Calculated properties

Sr3As2F in C2/c by r²SCAN+rVV10 => mean atomic volume 27.7 Å3/atom
Cs2PdAt2Cl4 in I4/mmm by r²SCAN+rVV10 => mean atomic volume 33.2 Å3/atom
Ni2PdGa2 in P4/mbm by DFT-r2SCAN => mean atomic volume 12.8 Å3/atom
La3Rh4In2 in C2/m by DFT-r2SCAN => mean atomic volume 22.8 Å3/atom
MgGeBr4 in R-3m by r²SCAN+rVV10 => mean atomic volume 27.8 Å3/atom
CsCe2Se6 in Immm by r²SCAN+rVV10 => mean atomic volume 30.7 Å3/atom
Ca2TeS in P63/mmc by r²SCAN+rVV10 => mean atomic volume 27.2 Å3/atom
Ba4La2Cu2O9 in P-4n2 by r²SCAN+U => mean atomic volume 16.7 Å3/atom
KLa2AgS4 in Cmcm by r²SCAN+rVV10 => mean atomic volume 26.6 Å3/atom
BaCaAgZn in F-43m by DFT-r2SCAN => mean atomic volume 29.6 Å3/atom
CoRe2O8·4H2O in P-1 by r²SCAN+U+rVV10 => mean atomic volume 11.0 Å3/atom
PrCuS2 in P21/c by DFT-r2SCAN => mean atomic volume 20.3 Å3/atom [lab value: volume 20.10 Å³/atom (diffraction)]
MnVO4·H2O in C2/c by r²SCAN+U => mean atomic volume 11.2 Å3/atom
CaMgPd2 in P4/mmm by DFT-r2SCAN => mean atomic volume 18.5 Å3/atom
SbSe2 in Cm by r²SCAN+rVV10 => mean atomic volume 27.9 Å3/atom
Hf2CoSi2 in P4/mbm by DFT-r2SCAN => mean atomic volume 15.4 Å3/atom
K4PaTa3O12 in Im-3m by DFT-r2SCAN => mean atomic volume 13.6 Å3/atom
La2Pd3Au in Fmmm by DFT-r2SCAN => mean atomic volume 23.1 Å3/atom
Mg3Ag3AuZn2 in P-62m by DFT-r2SCAN => mean atomic volume 17.1 Å3/atom
TiGe2F8 in C2/m by r²SCAN+U+rVV10 => mean atomic volume 14.2 Å3/atom
ZrTa2Al in P4mm by DFT-r2SCAN => mean atomic volume 18.7 Å3/atom
Sr2CuGa3Al4 in P-4m2 by DFT-r2SCAN => mean atomic volume 20.5 Å3/atom
Hf2Ta5Fe6 in R-3m by DFT-r2SCAN => mean atomic volume 15.2 Å3/atom
Ag2AuNpO6 in C2/m by DFT-r2SCAN => mean atomic volume 14.0 Å3/atom
Cu2Au3 in I4/mmm by DFT-r2SCAN => mean atomic volume 15.2 Å3/atom
Ta5Ge in Cmmm by DFT-r2SCAN => mean atomic volume 17.5 Å3/atom
Zr6SnBi in Pm-3 by DFT-r2SCAN => mean atomic volume 22.7 Å3/atom
Ta2P3Se8 in Pbam by r²SCAN+rVV10 => mean atomic volume 23.2 Å3/atom
TaTe2 in C2/m by r²SCAN+rVV10 => mean atomic volume 27.6 Å3/atom
La8MgAl2 in Immm by DFT-r2SCAN => mean atomic volume 32.2 Å3/atom
C12H24MnN6O8 in P-1 by r²SCAN+rVV10 => mean atomic volume 8.9 Å3/atom
Mg2FeIrO6 in R3 by r²SCAN+U => mean atomic volume 10.3 Å3/atom